[hybrid DFT (HSE06)] SrNiLiGa (space group R3m) (remark: without LO-TO splitting): maximum zone-center phonon frequency (no LO-TO splitting) = 404 cm^-1
[DFT (r2SCAN)] CuLuSi (space group P6₃mc, hexagonal), +1% (0001) biaxial strain (remark: without LO-TO splitting): maximum zone-center phonon frequency (no LO-TO splitting) = 318 cm^-1
[DFT (PBEsol)] TiCrN (space group P4/nmm) (remark: without LO-TO splitting): maximum zone-center phonon frequency (no LO-TO splitting) = 636 cm^-1
[MEAM (force field)] Si₅C (space group P3m1, trigonal) (remark: without LO-TO splitting): maximum zone-center phonon frequency (no LO-TO splitting) = 822 cm^-1
[DFT (r2SCAN)] BaCuAs (space group P-6m2) (remark: without LO-TO splitting): maximum zone-center phonon frequency (no LO-TO splitting) = 178 cm^-1
[hybrid DFT (HSE06)] AgBiSeS (space group P3m1, trigonal), at the lattice parameters of YAgSeS (remark: without LO-TO splitting): maximum zone-center phonon frequency (no LO-TO splitting) = 312 cm^-1
[DFT (PBEsol)] ordered CdS₀.₈Se₀.₂ (space group R3m, rhombohedral), under an applied pressure of 8 GPa (remark: without LO-TO splitting): maximum zone-center phonon frequency (no LO-TO splitting) = 339 cm^-1
[PET-OMat-S (machine-learned potential)] Ce₂N₂Te (space group P3̄m1, trigonal) (remark: without LO-TO splitting): maximum zone-center phonon frequency (no LO-TO splitting) = 439 cm^-1
[DFT (PBEsol)] Zn₂MgTe₃ (space group P3̄m1, trigonal) (remark: without LO-TO splitting): maximum zone-center phonon frequency (no LO-TO splitting) = 214 cm^-1
[PET-MAD-S 1.6 (machine-learned potential)] beryllium selenide (BeSe) (space group P4₂/mnm, tetragonal), [001] axis strained uniaxially by -2% (remark: without LO-TO splitting): maximum zone-center phonon frequency (no LO-TO splitting) = 578 cm^-1 [measured: BeSe (F-43m): highest zone-centre phonon 501 cm⁻¹ (film, Raman scattering)]
[PET-OMAD-S (machine-learned potential)] InPd₃ (space group Pm3̄m, cubic), [001] axis strained uniaxially by +2% (remark: without LO-TO splitting): maximum zone-center phonon frequency (no LO-TO splitting) = 201 cm^-1
[DFT (r2SCAN)] CdLiRbO₂ (space group C2/m, monoclinic) (remark: without LO-TO splitting): maximum zone-center phonon frequency (no LO-TO splitting) = 510 cm^-1
[PET-OMat-S (machine-learned potential)] Al₄CuSi (space group R3̄m, rhombohedral) (remark: without LO-TO splitting): maximum zone-center phonon frequency (no LO-TO splitting) = 311 cm^-1
[DFT (r2SCAN)] ordered Sn₀.₃Si₀.₇ (space group I4̄m2, tetragonal), -0.5% (001) biaxial strain (remark: without LO-TO splitting): maximum zone-center phonon frequency (no LO-TO splitting) = 470 cm^-1
[PET-OMat-S (machine-learned potential)] PdPt₂Fe (space group P4/mmm, tetragonal) (remark: not the ground state; without LO-TO splitting): maximum zone-center phonon frequency (no LO-TO splitting) = 244 cm^-1
[DFT (r2SCAN)] Zn₆Te₅O (space group Pm, monoclinic) (remark: without LO-TO splitting): maximum zone-center phonon frequency (no LO-TO splitting) = 458 cm^-1